Calculated properties

## Rb$_2$NaZnF$_6$ [Fm$\bar{3}$m, No. 225]
r2SCAN meta-GGA results
volume: 14.9 Å³ per atom

## C$_3$H$_6$O [P2$_1$/c, No. 14]
OFR2 results
calculated band gap: 3.56 eV

## Pd$_2$Si$_5$GeP$_4$ [P1, No. 1], -4.5% uniaxial strain along [010]
HSE06 hybrid DFT results
volume: 16.9 Å³ per atom

## TiAlV2Pd12 [I4/mmm]
MACE-MPA-0 (machine-learned potential) results
formation energy: -0.45 eV per atom

## CF4 [Cmc21], at 1 GPa
r²SCAN+D3(BJ) results
mean electron effective mass: 0.66 electron masses

## AuScTe2 [I-42d]
SevenNet-l3i5 (machine-learned potential) results
elastic constant C44: 8.35 GPa
Poisson's ratio (Hill average): 0.444
longitudinal speed of sound in a polycrystal: 3.104 km/s
transverse speed of sound in a polycrystal: 0.987 km/s
elastic Debye temperature: 103.1 K

## paratellurite (TeO$_2$), -1% uniaxial strain along [001]
r2SCAN meta-GGA results
calculated smallest direct gap: 3.474 eV
lab value: unstrained TeO2 (alpha-TeO2 (paratellurite), P41212): smallest direct gap = 3.79 eV (powder, diffuse reflectance spectroscopy)

## In$_2$GaSb$_3$ [C2/m, No. 12], Immm order
HSE12s results
calculated band gap: 0.00 eV

## half-Heusler HfNiSn [F-43m]
DFT (PBEsol) results
remark: doubtful
volume: 18.3 Å³ per atom
lab value: volume = 18.76 Å³/atom (diffraction)

## K$_2$CdSnCl$_6$ [R3, No. 146], on the lattice of K2CdSnBr6
GW (G0W0@r²SCAN) results
calculated smallest direct gap: 4.714 eV

## YScNb$_3$C$_4$ [Cm, No. 8]
HISS results
density of states within about 0.2 eV of the Fermi level: 0.240 states/eV per atom

## Ru$_4$Si$_3$Ge [R3, No. 146], -2.4% uniaxial strain along [1-100]
DFT (PBEsol) results
energy relative to the unstrained cell: 7.108 meV/atom
uniaxial stress, positive in tension: -7.233 GPa

## Cd$_5$ZnS$_3$Te$_3$ [Cm, No. 8]
Stillinger-Weber (force field) results
remark: without LO-TO splitting
highest zone-center phonon frequency: 404 cm⁻¹

## CsO$_3$Cl [R3m, No. 160]
AM05 results
formation energy: -0.89 eV per atom
lab value: formation enthalpy = -412 kJ/mol, or -0.853 eV per atom (at 298 K)

## InCrGaF$_6$ [C2, No. 5]
HISS results
mean electron effective mass: 0.82 electron masses

## SbNO [I212121], -1.5% uniaxial strain along [001]
DFT (PBEsol) results
hole mass (harmonic mean over directions): 2.700 m_e
energy relative to the unstrained cell: 0.180 meV/atom
uniaxial stress, positive in tension: -0.191 GPa

## Zr$_2$InN [P6$_3$/mmc, No. 194], +0.8% biaxial strain in the (0001) plane
HSE06 hybrid DFT results
volume: 17.5 Å³ per atom

## Li$_3$NpO$_4$ [Fmmm, No. 69]
HSE06+SOC results
calculated band gap: 2.56 eV

## W4Ni3 [P6/mmm]
r²SCAN+rVV10 results
density of states within about 0.2 eV of the Fermi level: 1.097 states/eV per atom

## Ru$_4$Pd$_5$ [I4/mmm, No. 139]
DFT-LDA results
density of states within about 0.2 eV of the Fermi level: 1.407 states/eV per atom

## Ta3Mn8Mg [P3m1], on the lattice of Ta3Mn8Zn
HSE06 hybrid DFT results
calculated band gap: 0.00 eV

## La$_2$CrCu$_3$P$_4$ [P$\bar{4}$m2, No. 115]
MACE-MPA-0 (machine-learned potential) results
shear modulus (Hill average): 33.71 GPa
Young's modulus (Hill average): 88.50 GPa
elastic constant C11: 109.7 GPa
elastic constant C12: 54.74 GPa
elastic constant C13: 63.51 GPa
elastic constant C33: 129.8 GPa

## MnTaNb [P3m1, No. 156], on the lattice of TiTaNb
DFT (PBEsol) results
elastic constant C13: 104.5 GPa
elastic constant C33: 192.6 GPa
elastic constant C44: 64.99 GPa
Poisson's ratio (Hill average): 0.336
longitudinal speed of sound in a polycrystal: 4.179 km/s
transverse speed of sound in a polycrystal: 2.078 km/s

## PbS [Cmcm, No. 63]
mBEEF results
remark: doubtful
extinction coefficient at 589 nm: 0.564

## C$_{24}$H$_{10}$F$_{24}$N$_{10}$Co$_2$ [P$\bar{1}$, No. 2]
HSE06 hybrid DFT results
calculated band gap: 4.23 eV

## Mg$_4$HgPbSe$_4$Te$_2$ [Cm, No. 8]
DFT-LDA results
mean electron effective mass: 0.20 electron masses

## Pb$_3$Hg$_2$S$_4$Se [R3m, No. 160]
PET-OMat-S (machine-learned potential) results
formation energy: -0.31 eV per atom

## BaNiF$_6$ [R$\bar{3}$m, No. 166], +4.5% biaxial strain in the (0001) plane, other dimensions held
r²SCAN-L results
remark: doubtful
mean electron effective mass: 2.58 electron masses

## AuIn$_2$SnBi [P3m1, No. 156], +3% biaxial strain in the (0001) plane
r²SCAN+rVV10 results
calculated band gap: 0.00 eV

## SrMoPO$_2$ [P4/mmm, No. 123], at 4 GPa
vdW-DF-cx results
volume: 15.1 Å³ per atom

## GaAlPSb [P3m1, No. 156]
PET-MAD-S 1.6 (machine-learned potential) results
formation energy: -0.30 eV per atom

## SiSSe [Ima2, No. 46]
DSH+SOC results
calculated smallest direct gap: 4.363 eV